{"formula": "zincblende ZnTe", "xc": "r2SCAN+D3(BJ)-ATM", "cell volume per atom [A^3/atom]": 28, "measured": "volume 28.22 Å³/atom (diffraction)"}
{"formula": "InGaBi2", "sg": "P3m1, No. 156", "xc": "SCAN", "ΔHf [eV per atom]": 0.0}
{"formula": "Ti3Zn2Si", "sg": "P4/mmm, No. 123", "xc": "LAK", "ΔHf [eV per atom]": -0.3}
{"formula": "Mg2Cd2SSe2Te", "sg": "Amm2", "xc": "TM", "me* [m0]": 0.17}
{"formula": "InAl5As4P2", "sg": "P3m1, No. 156", "xc": "LAK", "remark": "doubtful: it includes the strain energy of another functional's geometry", "ΔHf [eV per atom]": -0.6}
{"formula": "CsAuH2", "sg": "R-3m", "xc": "DFT-PBEsol", "remark": "doubtful: it relaxed to a cell whose proportions differ from the given one's by over 8%; without LO-TO splitting", "highest-frequency Γ mode without LO–TO splitting [cm^-1]": 2063}
{"formula": "LiFe2IO6", "sg": "R3, No. 146", "case": "using the LiNi2IO6 cell parameters", "xc": "DFT-HSE06", "average nearest-neighbor distance ⟨dNN⟩ [Å]": 1.930, "mean bond length between the Fe site and its 6 nearest neighbours [Å]": 2.001}
{"formula": "Ag2CdSe4", "sg": "I41/a, No. 88", "case": "at a pressure of 4 GPa", "xc": "r2SCAN+rVV10", "remark": "doubtful: the cell's symmetry or starting geometry may have kept it from a lower structure", "cell volume per atom [A^3/atom]": 21}
{"formula": "AgCuF6", "sg": "R-3", "case": "-1.2% biaxial strain in the (11-20) plane", "xc": "r2SCAN+D4", "highest spin magnetic moment among all atomic sites [μB]": 1.083, "elastic strain energy [meV atom⁻¹]": 1.176, "avg. in-plane stress (+ = tension) [GPa]": -1.306}
{"formula": "B4P3Sb", "sg": "P3m1, No. 156", "xc": "DFT-r2SCAN", "wavenumber of the lowest-lying optical phonon at the Brillouin zone centre (negative if imaginary) [cm^-1]": 110.7}
{"formula": "Sc3PdNi2", "sg": "P4/mmm", "xc": "DFT-r2SCAN", "basal-plane ρe-ph at 300 K [μΩ cm]": 10.51, "c-axis resistivity due to electron-phonon scattering at 300 K [μΩ cm]": 10.86, "total EPC strength λ": 0.303, "electron MFP at 300 K [nm]": 8.186}
{"formula": "SnPbSi2O8", "sg": "C2/m, No. 12", "xc": "DFT-PBEsol", "me* [m0]": 0.22}
{"formula": "Pd", "sg": "Fm-3m", "case": "+0.8% uniaxial strain along [111]", "xc": "DFT-r2SCAN", "lattice parameter along the a axis [Å]": 3.912, "calculated density [g/cm^3]": 11.81, "average nearest-neighbor distance ⟨dNN⟩ [Å]": 2.756, "d_min(Pd–first shell) [Å]": 2.756, "maximum first-shell bond length around palladium [Å]": 2.776, "mean ε_trans [%]": -0.271, "measured": "unstrained Pd (Fm-3m): a = 3.88 Å; unstrained Pd (cubic, Fm-3m): density 12.02 g/cm³ (293 K)"}
{"formula": "InGaAsSb", "sg": "Pmm2, No. 25", "case": "uniaxially strained by -3% along [100]", "xc": "DFT-r2SCAN", "maximum first-shell bond length around gallium [Å]": 2.643, "mean ε_trans [%]": 0.737}
{"formula": "LuTi2Ga4", "sg": "I4/mmm, No. 139", "xc": "DFT-r2SCAN", "lattice parameter along the a axis [Å]": 6.642, "c lattice constant [Å]": 5.442, "calculated density [g/cm^3]": 7.604, "average nearest-neighbor distance ⟨dNN⟩ [Å]": 2.679, "average nearest-neighbor distance around Ga (CN = 9) [Å]": 2.768, "measured": "a = 6.662, c = 5.484 Å (YbMo2Al4 type)"}
{"formula": "MgCdSeS", "sg": "Pmm2, No. 25", "case": "-2.25% equibiaxial strain in (001)", "xc": "HSE03", "remark": "without LO-TO splitting", "highest-frequency Γ mode without LO–TO splitting [cm^-1]": 279}
{"formula": "K3TaS4", "sg": "P-43m, No. 215", "xc": "PET-MAD-S 1.6 (machine-learned potential)", "ΔHf [eV per atom]": -1.4}
{"formula": "Na2ZnSnSTe3", "sg": "Cm, No. 8", "xc": "DFT-HSE06", "cell volume per atom [A^3/atom]": 33}
{"formula": "AlGaNP", "sg": "P1, No. 1", "xc": "PET-MAD-S 1.6+D3(BJ) (machine-learned potential)", "transverse acoustic velocity vT in polycrystalline form [km s⁻¹]": 4.151, "Debye temperature from elastic constants [K]": 557.5}
{"formula": "MoNi3", "sg": "Pmmm, No. 47", "case": "using the MoPt3 cell parameters", "xc": "DFT-PBEsol", "wavenumber of the lowest-lying optical phonon at the Brillouin zone centre (negative if imaginary) [cm^-1]": -40.25}
{"formula": "BaZn2GeGa", "sg": "I4mm, No. 107", "xc": "DFT-r2SCAN", "density of states N(E) averaged over approximately EF ± 0.2 eV [states/eV per atom]": 0.319}
{"formula": "YInSSe", "sg": "R3m, No. 160", "xc": "DFT-PBEsol", "Debye temperature from elastic constants [K]": 220.3}
{"formula": "Au6MgAl", "sg": "Fm-3m, No. 225", "xc": "PET-OMat-S (machine-learned potential)", "wavenumber of the lowest-lying optical phonon at the Brillouin zone centre (negative if imaginary) [cm^-1]": -29.71}
{"formula": "Cd3Hg2S4Te", "sg": "R3m", "xc": "DFT-HSE06", "remark": "doubtful: it includes the strain energy of another functional's geometry", "ΔHf [eV per atom]": -0.5}